| Formula | Symmetry | Case | Functional | Remark | Result | expt. |
|---|---|---|---|---|---|---|
| TiSiO<sub>4</sub> | Cmmm | - | PBEsol+U | - | calculated widest band gap in the vicinity of the Fermi level 1.428 eV; calculated E<sub>gap</sub> (HOMO-LUMO) 1.428 eV | - |
| ordered GaP<sub>0.6</sub>As<sub>0.4</sub> | R3m | silicon incorporated on the gallium sublattice (site 2 of 5), 1 in 15 | DFT (PBE) | - | calculated widest band gap in the vicinity of the Fermi level 0.745 eV; calculated E<sub>gap</sub> (HOMO-LUMO) 0.000 eV | undoped GaP0.6As0.4 (alloy, F-43m): band gap = 2.1 eV (300 K) |
| Ga<sub>3</sub>PO<sub>7</sub> | R3m | - | DFT (PBEsol) | - | calculated widest band gap in the vicinity of the Fermi level 3.384 eV; calculated E<sub>gap</sub> (HOMO-LUMO) 3.384 eV | - |
| ordered AlAs<sub>0.25</sub>Sb<sub>0.75</sub> | Amm2 | lead incorporated on the aluminum sublattice (next to 4 Sb), 1 in 16 | DFT (PBE) | - | calculated widest band gap in the vicinity of the Fermi level 0.312 eV; calculated E<sub>gap</sub> (HOMO-LUMO) 0.000 eV | - |
| MgPbZr<sub>2</sub>S<sub>6</sub> | Pm | - | HSE06@PBE | - | calculated widest band gap in the vicinity of the Fermi level 2.531 eV; calculated E<sub>gap</sub> (HOMO-LUMO) 2.531 eV | - |
| ordered Ga<sub>0.6</sub>Al<sub>0.4</sub>As | Cm | - | r2SCAN meta-GGA | - | calculated widest band gap in the vicinity of the Fermi level 1.272 eV; calculated E<sub>gap</sub> (HOMO-LUMO) 1.272 eV | Ga0.6Al0.4As (alloy, F-43m): band gap = 1.92 eV (film, 296 K, band-edge photoluminescence peak energy, composition by AES) |
| YScInN3 | Imm2 | - | DFT-LDA | - | calculated widest band gap in the vicinity of the Fermi level 1.099 eV; calculated E<sub>gap</sub> (HOMO-LUMO) 1.099 eV | - |
| BiInSe<sub>3</sub> | - | 2D sheet | HSE06 hybrid DFT | - | calculated widest band gap in the vicinity of the Fermi level 1.187 eV; calculated E<sub>gap</sub> (HOMO-LUMO) 1.187 eV | - |
| GeHf<sub>3</sub>O<sub>8</sub> | C2 | neutral vacancy on the oxygen sublattice (site 2 of 4), 24-atom cell | HSE06 hybrid DFT | - | calculated widest band gap in the vicinity of the Fermi level 3.144 eV; calculated E<sub>gap</sub> (HOMO-LUMO) 3.079 eV | - |
| YScSi<sub>2</sub>O<sub>7</sub> | C2 | neutral vacancy on the silicon sublattice, 33-atom cell | r2SCAN meta-GGA | doubtful: the run may have ended in a false, metastable or unconverged electronic or spin state | calculated widest band gap in the vicinity of the Fermi level 3.162 eV; calculated E<sub>gap</sub> (HOMO-LUMO) 0.817 eV | - |
| NiBi<sub>2</sub>TiS<sub>6</sub> | R3 | germanium incorporated on the bismuth sublattice (site 2 of 2), 1 in 8 | HSE06 hybrid DFT | not the ground state | calculated widest band gap in the vicinity of the Fermi level 0.666 eV; calculated E<sub>gap</sub> (HOMO-LUMO) 0.305 eV; total spin magnetic moment of the cell 7 μ_B; largest atomic spin magnetic moment 1.502 μ_B | - |
| CdZrO<sub>3</sub> | R3c | hafnium incorporated on the zirconium sublattice, 1 in 6 | HSE06@PBE | - | calculated widest band gap in the vicinity of the Fermi level 4.131 eV; calculated E<sub>gap</sub> (HOMO-LUMO) 4.131 eV | - |
| ordered AlSb<sub>0.5</sub>As<sub>0.5</sub> | P-4m2 | tin incorporated on the aluminum sublattice, 1 in 16 | PBE+D3 | - | calculated widest band gap in the vicinity of the Fermi level 0.469 eV; calculated E<sub>gap</sub> (HOMO-LUMO) 0.000 eV | - |
| In<sub>4</sub>Al<sub>3</sub>P<sub>5</sub>As<sub>2</sub> | Cm | neutral antisite phosphorus on the arsenic sublattice (next to 1 Al and 3 In), 42-atom cell | revPBE | - | calculated widest band gap in the vicinity of the Fermi level 1.143 eV; calculated E<sub>gap</sub> (HOMO-LUMO) 1.143 eV | - |
| theta-Al<sub>2</sub>O<sub>3</sub> | - | germanium incorporated on the aluminum sublattice (4-fold site), 12.5% Ge | r²SCANh | - | calculated widest band gap in the vicinity of the Fermi level 2.596 eV; calculated E<sub>gap</sub> (HOMO-LUMO) 1.153 eV; total spin magnetic moment of the cell 1 μ_B; largest atomic spin magnetic moment 0.175 μ_B | undoped Al2O3 (θ, C2/m): band gap = 7.4 eV |
| Sr2LaRuO6 | R-3 | neutral La on the Sr site, 30-atom cell | HSE06 hybrid DFT | not the ground state; doubtful | calculated widest band gap in the vicinity of the Fermi level 1.139 eV | - |